r2SCAN gives monoclinic Pb2Sn8Se5Te5 (Cm, monoclinic) (biaxial ε∥ = -2.4%, (001) plane) a lattice parameter a of 31.23 Å, a lattice constant b of 4.287 Å, a unit-cell edge length c of 9.147 Å, a density of 6.570 g/cm3, an average nearest-neighbor distance of 2.938 Å and a minimum first-shell coordination distance d_min of Se of 2.824 Å.

PBE predicts that tetragonal HfGeSi2O8 (I-4m2, tetragonal) has a lattice parameter a of 6.459 Å, a unit-cell edge length c of 6.042 Å, a density of 5.735 g/cm3 and an average nearest-neighbor distance of 1.718 Å.

PBEsol gives orthorhombic Au2PbPSb (Amm2, orthorhombic) (+3.6% axial strain in the [010] direction) a lattice parameter a of 11.88 Å, a lattice constant b of 3.646 Å, a unit-cell edge length c of 11.94 Å, a density of 9.680 g/cm3, an average nearest-neighbor distance of 2.488 Å and a minimum first-shell coordination distance d_min of Sb of 2.504 Å.

PBE gives hexagonal W2Mo3N5 (P-6m2, hexagonal) (+2.4% axial strain in the [0001] direction) a lattice parameter a of 2.854 Å, a unit-cell edge length c of 14.74 Å, a density of 11.58 g/cm3, an average nearest-neighbor distance of 2.188 Å, a minimum first-shell coordination distance d_min of N of 2.164 Å and a largest N–ligand distance in the first coordination shell of 2.274 Å.

PBE gives trigonal SnGe2SiO8 (P3, trigonal) a lattice parameter a of 5.289 Å, a unit-cell edge length c of 9.374 Å, a density of 3.072 g/cm3, an average nearest-neighbor distance of 1.715 Å, a minimum first-shell coordination distance d_min of Si of 1.619 Å and a largest Si–ligand distance in the first coordination shell of 1.638 Å.

rev-vdW-DF2 gives monoclinic W3MoSe4Te4 (Pm, monoclinic) (+1.2% axial strain in the [100] direction) a lattice parameter a of 5.972 Å, a lattice constant b of 3.412 Å, a unit-cell edge length c of 13.76 Å, a density of 8.729 g/cm3, an average nearest-neighbor distance of 2.611 Å and a minimum first-shell coordination distance d_min of Se of 2.549 Å.

r2SCAN gives monoclinic HfTaC2 (Cm, monoclinic) a lattice parameter a of 10.17 Å, a lattice constant b of 4.532 Å, a unit-cell edge length c of 6.431 Å, a density of 13.59 g/cm3, an average nearest-neighbor distance of 2.256 Å and a conventional-cell β of 108.5 °. In experiments on Ta0.5Hf0.5C (alloy, rock salt, Fm-3m), the density is 13.6 g/cm³ (X-ray diffraction).

PBEsol predicts that a sheet of MgCdCl4 (uniaxial strain εyy = +2%, y in-plane and ⊥ shortest lattice vector) has a lattice parameter a of 6.390 Å, a lattice constant b of 7.605 Å, an average nearest-neighbor distance of 2.528 Å, a thickness excluding van der Waals radii of 2.813 Å, a minimum first-shell coordination distance d_min of Cd of 2.603 Å and a largest Cd–ligand distance in the first coordination shell of 2.646 Å.

PBEsol gives orthorhombic In2AlN3 (Cmc21, orthorhombic) (-2% axial strain in the [010] direction) a lattice parameter a of 10.26 Å, a lattice constant b of 5.744 Å, a unit-cell edge length c of 5.471 Å, a density of 6.153 g/cm3, an average nearest-neighbor distance of 1.976 Å and a minimum first-shell coordination distance d_min of In of 2.142 Å.

PBEsol gives orthorhombic GeSiO4 (Cmmm, orthorhombic) (-0.8% axial strain in the [100] direction) a lattice parameter a of 6.014 Å, a lattice constant b of 6.124 Å, a unit-cell edge length c of 2.793 Å, a density of 5.318 g/cm3, an average nearest-neighbor distance of 1.802 Å and a minimum first-shell coordination distance d_min of Si of 1.784 Å.

PBEsol predicts that β-TeO3 (biaxial ε∥ = -1.5%, (0001) plane) has a lattice parameter a of 4.891 Å, a unit-cell edge length c of 13.27 Å, a density of 6.367 g/cm3, an average nearest-neighbor distance of 1.933 Å, a minimum first-shell coordination distance d_min of Te of 1.933 Å and a largest Te–ligand distance in the first coordination shell of 1.933 Å. In experiments on unstrained TeO3 (R-3c), a = 4.908, c = 13.061 Å (diffraction) and the density is 5.07 g/cm³.

PBEsol gives alpha-cristobalite GeO2 (P41212) a lattice parameter a of 4.980 Å, a unit-cell edge length c of 7.185 Å, a density of 3.900 g/cm3, an average nearest-neighbor distance of 1.753 Å, a minimum first-shell coordination distance d_min of Ge of 1.753 Å and a largest Ge–ligand distance in the first coordination shell of 1.756 Å. In the lab, GeO2 (P41212) shows a = 4.99, c = 7.06 Å (α-cristobalite type). In the lab, GeO2 (phase not stated) shows a density of 4.28 g/cm³.